Calculated properties

| formula | space group | system | expt. | functional | remark | result |
|---|---|---|---|---|---|---|
| Pd5CrTe | P4/mmm, no. 123 | iodine atom occupying a tellurium lattice site (I_Te), 1-in-4 replacement | - | r2SCAN+rVV10 | not the ground state | density of electronic states g(E) within roughly 0.4 eV on either side of the Fermi level 0.825 states/eV per atom; near-EF spin polarization 58.17 %; M_tot per cell 16 μB; largest local magnetic moment (spin contribution) 3.654 μB |
| CoNi4Ag3 | Cmmm | - | - | DFT-LDA | - | formation energy per atom 0.29 eV atom⁻¹ |
| SnPbCa2O6 | P2_1/c, no. 14 | (010) surface plane, d_slab = 11.6 Å | - | SevenNet-0+D3(BJ) (machine-learned potential) | - | surface formation energy 1.30 J m⁻² |
| CrCaF5 | C2/c, no. 15 | - | - | MN15 | - | largest local magnetic moment (spin contribution) 2.903 μB |
| Y4Ni4Ga | C2/m | - | - | MACE-MPA-0 (machine-learned potential) | - | formation energy per atom -0.50 eV atom⁻¹ |
| V2UO6 | P-31m, no. 162 | indium atom occupying a vanadium lattice site (In_V), 1-in-6 replacement | - | GGA-PBEsol | doubtful | density of electronic states g(E) within roughly 0.4 eV on either side of the Fermi level 0.668 states/eV per atom; near-EF spin polarization 87.08 % |
| PdVS2 | P-6m2, no. 187 | - | - | r²SCAN | - | density of electronic states g(E) within roughly 0.2 eV on either side of the Fermi level 0.594 states/eV per atom; average Fermi velocity 2.970 10⁵ m/s |
| ScRhPt2 | P4/mmm | Mg substituting for Sc, 1 in 8 | - | r²SCAN | - | unit-cell parameter a 3.921 Å; unit-cell parameter c 3.987 Å; mean distance between the dopant and its 12 nearest neighbours 2.776 Å; relative change in volume per atom -0.449 % |
| RhNi3 | Pmmn | (100) surface, 8.2 Å film | - | GAM | doubtful: it includes the strain energy of another functional's geometry | surface formation energy 1.81 J m⁻² |
| ordered Mg0.2Hg0.4Zn0.4Te | I-4m2, no. 119 | (100) surface plane, d_slab = 8.9 Å | - | PBEsol+D3 | doubtful: it includes the strain energy of another functional's geometry | surface formation energy 0.42 J m⁻² |
| RhPt4 | R-3m | (10-11) surface, 7.1 Å film | - | HSE | - | density of electronic states g(E) within roughly 0.2 eV on either side of the Fermi level 0.782 states/eV per atom |
| Bi2Cs3Br9 | P-3m1, no. 164 | iodine atom occupying a bromine lattice site (I_Br) (next to 1 Bi), 1-in-18 replacement | undoped Bi2Cs3Br9 (layered vacancy-ordered triple perovskite, P-3m1): optical gap = 2.58 eV (powder, 300 K, diffuse reflectance) | TASK | doubtful: the cells may differ in a second way, such as a distortion that only some of them made, so their differences needn't come from the stated change | calculated widest DOS gap near the Fermi level EF 3.564 eV; calculated gap between the highest occupied and lowest unoccupied levels 3.564 eV |
| Zr3Hf4N8 | C2/m, no. 12 | neutral vacant zirconium site (Va_Zr) (site 1 of 2), 30-atom supercell, elemental reference states | - | PET-MAD-S 1.6 (machine-learned potential) | - | formation energy 3.69 eV |
| BaC2 | C2/c, no. 15 | cesium atom occupying a barium lattice site (Cs_Ba), 25% Cs substitution | - | r²SCAN | - | M_tot per cell 1 μB; largest local magnetic moment (spin contribution) 0.079 μB |
| MgGeNb2O8 | Cm, no. 8 | tin atom occupying a niobium lattice site (Sn_Nb) (site 2 of 2), 1-in-8 replacement | - | LDA+U | - | M_tot per cell 1 μB; largest local magnetic moment (spin contribution) 0.699 μB |
| NaBaHgSb | F-43m | neutral Na-on-Ba antisite, 32-atom cell | - | r²SCAN | - | mean radial displacement of the defect's first coordination shell (positive outward) -0.228 Å; maximum host-atom displacement 0.357 Å |